formula	space group	case	method	remark	result	experiment
ordered Ba₀.₅Sr₀.₂₅Ca₀.₂₅	P4mm	-	AM05	doubtful	intraband plasma frequency ω_p (E ∥ c) 2.122 eV	-
Ta₂CoAl₃	R3̄m	at 5 GPa	DFT (PBEsol)	doubtful	intraband plasma frequency ω_p (E ∥ c) 3.795 eV	-
W2IrPt	P4/mmm	-	DFT (PBEsol)	-	intraband plasma frequency ω_p (E ∥ c) 4.231 eV; directionally averaged resistivity–mean free path product 9.111 10⁻¹⁶ Ω m²; resistivity–mean free path product in the basal plane 7.327 10⁻¹⁶ Ω m²; ρ_0λ along c 17.77 10⁻¹⁶ Ω m²; total energy with respect to the Pmm2 structure 46.40 meV atom⁻¹; polycrystalline Poisson's ratio ν (Hill average) 0.267	-
V₂AlC	R3̄m	on the lattice of Ti2AlC	r2SCAN meta-GGA	doubtful	intraband plasma frequency ω_p (E ∥ c) 3.905 eV	-
Zr₅Zn	P4/mmm	-	DFT (PBEsol)	doubtful	intraband plasma frequency ω_p (E ∥ c) 2.891 eV	-
ScTiS	P4/nmm	-	DFT (PBEsol)	-	intraband plasma frequency ω_p (E ∥ c) 2.950 eV; directionally averaged resistivity–mean free path product 13.39 10⁻¹⁶ Ω m²; resistivity–mean free path product in the basal plane 12.26 10⁻¹⁶ Ω m²; ρ_0λ along c 16.42 10⁻¹⁶ Ω m²; polycrystalline Poisson's ratio ν (Hill average) 0.274	-
delafossite PdCoO2	R-3m	-	DFT (PBEsol)	doubtful: two programs disagree under PBEsol	intraband plasma frequency ω_p (E ∥ c) 0.353 eV; ρ_0λ along c 1747 10⁻¹⁶ Ω m²	plasma energy 0.285 eV (single crystal, along c, 295 K, polarized reflectance)
Hf₂OSe	R3m	-	DFT (PBEsol)	doubtful	intraband plasma frequency ω_p (E ∥ c) 4.755 eV; ρ_0λ along c 13.30 10⁻¹⁶ Ω m²	-
CaCuNiGa2	I-4m2	-	r2SCAN meta-GGA	doubtful	intraband plasma frequency ω_p (E ∥ c) 5.538 eV; ρ_0λ along c 12.38 10⁻¹⁶ Ω m²	-
SrIn₂H₂	P3̄m1	-	DFT (PBEsol)	doubtful	intraband plasma frequency ω_p (E ∥ c) 1.497 eV; ρ_0λ along c 109.6 10⁻¹⁶ Ω m²	-
NbAuAl₂	P4/mmm	on the lattice of NbRhAl2	DFT (PBEsol)	doubtful	intraband plasma frequency ω_p (E ∥ c) 5.006 eV	-
NbW₂Au₃	P4/mmm	-	DFT (PBEsol)	doubtful	intraband plasma frequency ω_p (E ∥ c) 5.087 eV; ρ_0λ along c 14.77 10⁻¹⁶ Ω m²	-
BaLaPd2Ga2	P-3m1	-	r2SCAN meta-GGA	doubtful	intraband plasma frequency ω_p (E ∥ c) 3.237 eV	-
Hf₂GaSb₃	P4̄m2	on the lattice of Hf2SnSb3	DFT (PBEsol)	doubtful	intraband plasma frequency ω_p (E ∥ c) 2.333 eV; ρ_0λ along c 46.66 10⁻¹⁶ Ω m²	-
Sc₃In₂Al	P4/mmm	-	DFT (PBEsol)	doubtful	intraband plasma frequency ω_p (E ∥ c) 3.077 eV	-
ZrHfGe2Sb2	P4mm	-	r2SCAN meta-GGA	doubtful	intraband plasma frequency ω_p (E ∥ c) 2.405 eV; ρ_0λ along c 60.37 10⁻¹⁶ Ω m²	-
Ag₂CuSn	Imm2	-	DFT (PBEsol)	-	intraband plasma frequency ω_p (E ∥ c) 5.582 eV; directionally averaged resistivity–mean free path product 12.38 10⁻¹⁶ Ω m²; resistivity–mean free path product in the basal plane 11.02 10⁻¹⁶ Ω m²; ρ_0λ along c 16.40 10⁻¹⁶ Ω m²; polycrystalline Poisson's ratio ν (Hill average) 0.392; v_L (polycrystal) 3.776 km s⁻¹	-
Sc2SbTe	P4/mmm	-	DFT (PBEsol)	-	intraband plasma frequency ω_p (E ∥ c) 4.235 eV; directionally averaged resistivity–mean free path product 17.14 10⁻¹⁶ Ω m²; resistivity–mean free path product in the basal plane 17.27 10⁻¹⁶ Ω m²; ρ_0λ along c 16.87 10⁻¹⁶ Ω m²; total energy with respect to the R3̄m structure 1.95 meV atom⁻¹; polycrystalline Poisson's ratio ν (Hill average) 0.269	-
MoCuNi₂	I4/mmm	-	DFT (PBEsol)	doubtful	intraband plasma frequency ω_p (E ∥ c) 3.118 eV	-
TiAu₃In₂	P4/mmm	-	DFT (PBEsol)	-	intraband plasma frequency ω_p (E ∥ c) 4.459 eV; directionally averaged resistivity–mean free path product 13.02 10⁻¹⁶ Ω m²; resistivity–mean free path product in the basal plane 12.00 10⁻¹⁶ Ω m²; ρ_0λ along c 15.68 10⁻¹⁶ Ω m²; polycrystalline Poisson's ratio ν (Hill average) 0.440; v_L (polycrystal) 3.181 km s⁻¹	-
CdTi	P6̄m2	on the lattice of MgTi	r2SCAN meta-GGA	doubtful: two programs disagree under PBEsol	intraband plasma frequency ω_p (E ∥ c) 0.779 eV; ρ_0λ along c 237.2 10⁻¹⁶ Ω m²	-
MoPtNi₂	I4/mmm	-	r2SCAN meta-GGA	doubtful	intraband plasma frequency ω_p (E ∥ c) 2.798 eV	-
HfRu₂Cd	P4/mmm	-	r2SCAN meta-GGA	-	intraband plasma frequency ω_p (E ∥ c) 5.059 eV; directionally averaged resistivity–mean free path product 10.61 10⁻¹⁶ Ω m²; resistivity–mean free path product in the basal plane 10.63 10⁻¹⁶ Ω m²; ρ_0λ along c 10.56 10⁻¹⁶ Ω m²	-
ScGeSb	P4/nmm	-	r2SCAN meta-GGA	doubtful	intraband plasma frequency ω_p (E ∥ c) 3.225 eV	-
SrAgPd₂Ga	I4̄m2	-	DFT (PBEsol)	doubtful	intraband plasma frequency ω_p (E ∥ c) 2.494 eV; ρ_0λ along c 40.47 10⁻¹⁶ Ω m²	-
Nb₂C	P3̄m1	-	DFT (PBEsol)	doubtful	intraband plasma frequency ω_p (E ∥ c) 3.244 eV	-
SrNiGe	P4/nmm	-	DFT (PBEsol)	doubtful	intraband plasma frequency ω_p (E ∥ c) 2.608 eV	-
Hf₄VRu	P4/mmm	-	DFT (PBEsol)	not the ground state	intraband plasma frequency ω_p (E ∥ c) 2.754 eV; directionally averaged resistivity–mean free path product 10.04 10⁻¹⁶ Ω m²; resistivity–mean free path product in the basal plane 7.820 10⁻¹⁶ Ω m²; ρ_0λ along c 23.20 10⁻¹⁶ Ω m²; polycrystalline Poisson's ratio ν (Hill average) 0.341; v_L (polycrystal) 3.814 km s⁻¹	-
SrAu₂Sn₂	I4/mmm	on the lattice of SrAu2Al2	r2SCAN meta-GGA	doubtful	intraband plasma frequency ω_p (E ∥ c) 5.197 eV	-
HfPdNi₂Ge₂	P4mm	+2% biaxial strain in the (001) plane	DFT (PBEsol)	doubtful	intraband plasma frequency ω_p (E ∥ c) 2.886 eV	-
Ti3In2Al	P4/mmm	-	r2SCAN meta-GGA	doubtful	intraband plasma frequency ω_p (E ∥ c) 2.167 eV	-
HfTi2Zn	P4/mmm	-	DFT (PBEsol)	-	intraband plasma frequency ω_p (E ∥ c) 3.072 eV; directionally averaged resistivity–mean free path product 9.277 10⁻¹⁶ Ω m²; resistivity–mean free path product in the basal plane 7.621 10⁻¹⁶ Ω m²; ρ_0λ along c 16.41 10⁻¹⁶ Ω m²; polycrystalline Poisson's ratio ν (Hill average) 0.315; v_L (polycrystal) 4.675 km s⁻¹	-